First-principles data

HfGeO4 (Cmmm), -3% biaxial strain in the (001) plane
functional: HSE06@PBE
calculated minimum direct band gap: 3.685 eV

ReSSe, nanosheet
functional: PBEsol
WF: 4.25 eV

CaSi6N8 (#44)
functional: PBEsol
mh* (harmonic average over directions): 1.510 mₑ

ZrTiCrN3 (#156)
functional: LDA
remark: not the ground state
magnetic moment: 0.30 Bohr magnetons per atom

Mo4Se5S3 (#8), uniaxial [010] strain of -1%
functional: HSE06@PBE
calculated band gap: 1.34 eV

YScN2 (#123), uniaxial [100] strain of -3%
functional: PBEsol
remark: without LO-TO splitting
highest phonon wavenumber at q = 0 (without LO–TO splitting): 521 cm-1

β-LiAl (Fd-3m), at 8 GPa
functional: PBE
near-Fermi-level density of states (DOS, window half-width ≈ 0.2 eV): 0.160 states/eV per atom
average Fermi velocity: 5.316 10⁵ m/s

LaPb3 (Pm-3m)
functional: PET-OMAD-S (machine-learned potential)
cell volume per atom: 29.5 Å³ per atom
observed: volume 30.16 Å³/atom (diffraction)

Hf3Ti2MoN6 (#6)
functional: revTPSS
calculated band gap: 0.00 eV

Hf2Si2PBr (#99), in the unit cell of Hf2Si2PCl
functional: PBE
shear modulus (VRH average): 84.93 GPa
VRH Young's modulus: 210.6 GPa
elastic constant C11: 230.2 GPa
elastic constant C12: 85.18 GPa
elastic constant C13: 92.21 GPa
elastic constant C33: 215.1 GPa

Ni2CuSn (P4/mmm), P4/mmm order with 33% unlike pairs
functional: PBE
near-Fermi-level density of states (DOS, window half-width ≈ 0.4 eV): 0.565 states/eV per atom
energy difference ΔE with respect to the Fm-3m ordered configuration: 106.6 meV atom⁻¹

B4NAs3 (#160)
functional: PBE
near-Fermi-level density of states (DOS, window half-width ≈ 0.2 eV): 0.035 states/eV per atom

ZnSnF6 (Pm)
functional: PBE+D3(BJ)
shortest bond length from Sn to its first coordination sphere: 1.967 Å
longest Sn–neighbour distance in the first coordination sphere: 2.117 Å

marcasite-type RuP2 (#58)
functional: LDA
remark: without LO-TO splitting
highest phonon wavenumber at q = 0 (without LO–TO splitting): 515 cm-1

Mg4Se3Te (#8)
functional: PBE
remark: doubtful: it includes the strain energy of another functional's geometry
formation energy from the elements: -1.15 eV per atom

HfSi2O6 (#21), shear strain of +3.6% between the [100] and [010] directions
functional: PBE
remark: doubtful
mh* (harmonic average over directions): 2.024 mₑ

TaMoN2 (#187)
functional: CHGNet 0.3.0 (machine-learned potential)
cell volume per atom: 10.6 Å³ per atom

Ru2C3 (#194)
functional: MACE-MPA-0 (machine-learned potential)
formation energy from the elements: 0.60 eV per atom

antifluorite Mg2Sn
functional: GW (G₀W₀@PBE)
calculated minimum direct band gap: 2.023 eV
observed: smallest direct gap 1.2 eV

Pb2ZrSnO6 (#107)
functional: PBE
mh* (harmonic average over directions): 0.678 mₑ

CoAgAl (#156), (0001)-plane biaxial strain: +2.4%, cell clamped out of plane
functional: CHGNet 0.3.0 (machine-learned potential)
energy relative to the unstrained structure: 15.67 meV atom⁻¹
average in-plane normal stress (+ tensile, − compressive): 6.595 GPa

TiMo (#65), uniaxial [010] strain of -2.4%
functional: optB88-vdW
remark: without LO-TO splitting
highest phonon wavenumber at q = 0 (without LO–TO splitting): 230 cm-1

Zr2CN (#123)
functional: PBEsol
cell volume per atom: 12.3 Å³ per atom

WReO6, sheet
functional: PBEsol
remark: without LO-TO splitting
highest phonon wavenumber at q = 0 (without LO–TO splitting): 1051 cm-1

SrCl2 (#58)
functional: PBEsol
mean nearest-neighbour distance: 2.872 Å
unit cell dimension a: 6.629 Å
cell length c: 4.442 Å
mean Sr-site bond distance (CN = 6): 2.876 Å

trigonal Te (#154)
functional: PET-OMat-S (machine-learned potential)
remark: doubtful: it relaxed to a cell whose proportions differ from the given one's by over 8%
cell volume per atom: 35.2 Å³ per atom
observed: volume 33.99 Å³/atom (diffraction)

Cu3Au-type TaIr3
functional: PBE
D_calc: 20.82 g cm⁻³
mean nearest-neighbour distance: 2.775 Å
unit cell dimension a: 3.924 Å
mean Ta-site bond distance (CN = 12): 2.775 Å
observed: density 20.6 g/cm³ (approximate), a = 3.889 Å (diffraction)

Mo3ReS8 (#25)
functional: GFN1-xTB (tight binding)
remark: doubtful: it relaxed to a cell whose proportions differ from the given one's by over 8%
cell volume per atom: 17.7 Å³ per atom

CdPb3TeSe3 (Cm)
functional: PBEsol
remark: doubtful
cell volume per atom: 29.6 Å³ per atom

RuCoNiSi6 (#156)
functional: PBEsol
unit cell dimension a: 3.802 Å
cell length c: 9.597 Å
D_calc: 5.351 g cm⁻³
mean nearest-neighbour distance: 2.311 Å

LiAlF4 (#166)
functional: HSE06@PBE
calculated band gap: 8.62 eV

SrTiO3 (#99)
functional: PBE
calculated minimum direct band gap: 2.397 eV
observed: SrTiO3 (cubic perovskite, Pm-3m): smallest direct gap 3.75 eV (Γ-Γ)